{"formula": "tetragonal lithium chloride", "sg": "I4/mmm", "xc": "rev-vdW-DF2", "average volume per atom [Å³ per atom]": 20, "lab value": "LiCl (Fm-3m): volume 17.00 Å³/atom (diffraction)"}
{"formula": "rhombohedral IrCo", "sg": "R-3m", "case": "-1.5% biaxial strain in the (0001) plane", "xc": "SevenNet-l3i5 (machine-learned potential)", "remark": "not the ground state", "average volume per atom [Å³ per atom]": 12}
{"formula": "W2CrTeO12", "sg": "Imm2", "xc": "PET-OMat-S (machine-learned potential)", "average volume per atom [Å³ per atom]": 14}
{"formula": "rock salt niobium(IV) carbide", "sg": "Fm-3m", "xc": "PBE", "average volume per atom [Å³ per atom]": 11, "lab value": "volume 11.16 Å³/atom (diffraction)"}
{"formula": "cubic CsLiTa2O6", "sg": "Fm-3m", "xc": "MACE-MPA-0+D3(BJ) (machine-learned potential)", "average volume per atom [Å³ per atom]": 13}
{"formula": "tetragonal ZrCd2", "sg": "I4/mmm", "case": "+1.5% biaxial strain in the (001) plane", "xc": "PBE", "average volume per atom [Å³ per atom]": 22}
{"formula": "Pd5Ge2Si3", "sg": "C2/m", "case": "at 6 GPa", "xc": "PBEsol", "average volume per atom [Å³ per atom]": 15}
{"formula": "wurtzite zinc monoxide", "case": "-1% uniaxial strain along [0001]", "xc": "PBE", "average volume per atom [Å³ per atom]": 12, "lab value": "unstrained ZnO (P63mc): volume 11.90 Å³/atom (298 K, diffraction)"}
{"formula": "high quartz (silicon(IV) oxide)", "case": "+0.75% uniaxial strain along [1-100]", "xc": "non-SCC DFTB (tight binding)", "average volume per atom [Å³ per atom]": 13, "lab value": "unstrained SiO2 (P6222): volume 13.23 Å³/atom (diffraction)"}
{"formula": "orthorhombic HgZn3S2Se2", "sg": "Amm2", "case": "+2% biaxial strain in the (010) plane", "xc": "WC", "average volume per atom [Å³ per atom]": 23}
{"formula": "Na2TaNbO6", "sg": "R3", "xc": "RPBE", "average volume per atom [Å³ per atom]": 13}
{"formula": "CsCl-type PtAl", "xc": "PET-OMAD-S (machine-learned potential)", "average volume per atom [Å³ per atom]": 14}
{"formula": "Mg3Si2GeN6", "sg": "P31m", "xc": "PBEsol", "average volume per atom [Å³ per atom]": 11}
{"formula": "rhombohedral InAlO3", "sg": "R32", "xc": "r2SCAN", "average volume per atom [Å³ per atom]": 11}
{"formula": "WMo2GeSi5", "sg": "Cm", "case": "-2.4% uniaxial strain along [010]", "xc": "r2SCAN", "average volume per atom [Å³ per atom]": 13}
{"formula": "cubic RbTe2O6", "sg": "Fd-3m", "xc": "r2SCAN", "average volume per atom [Å³ per atom]": 16}
{"formula": "trigonal NbW2MoS8", "sg": "P3m1", "case": "-0.5% biaxial strain in the (0001) plane", "xc": "GFN1-xTB (tight binding)", "remark": "doubtful: it relaxed to a cell whose proportions differ from the given one's by over 8%", "average volume per atom [Å³ per atom]": 17}
{"formula": "hexagonal NbReS4", "sg": "P-6m2", "case": "at 2 GPa", "xc": "rev-vdW-DF2", "average volume per atom [Å³ per atom]": 18}
{"formula": "CdI2-type MgI2", "sg": "P-3m1", "case": "+2% biaxial strain in the (0001) plane", "xc": "CHGNet 0.3.0+D3(BJ) (machine-learned potential)", "average volume per atom [Å³ per atom]": 34, "lab value": "unstrained MgI2 (P-3m1): volume 34.18 Å³/atom (150 K, diffraction)"}
{"formula": "beta-tin Ge", "sg": "I41/amd", "xc": "PET-OMat-S (machine-learned potential)", "average volume per atom [Å³ per atom]": 19, "lab value": "Ge (Fd-3m): volume 22.64 Å³/atom (298 K, diffraction)"}
{"formula": "orthorhombic ZrGe2SiO8", "sg": "Immm", "xc": "SevenNet-l3i5+D3(BJ) (machine-learned potential)", "average volume per atom [Å³ per atom]": 10}
{"formula": "tetragonal Na2LiInP2", "sg": "P-4m2", "xc": "PW91", "average volume per atom [Å³ per atom]": 21}
{"formula": "tetragonal Hf3TiO8", "sg": "P-4m2", "xc": "LDA", "average volume per atom [Å³ per atom]": 10}
{"formula": "rhombohedral InGaNAs", "sg": "R3m", "xc": "r2SCAN", "average volume per atom [Å³ per atom]": 19}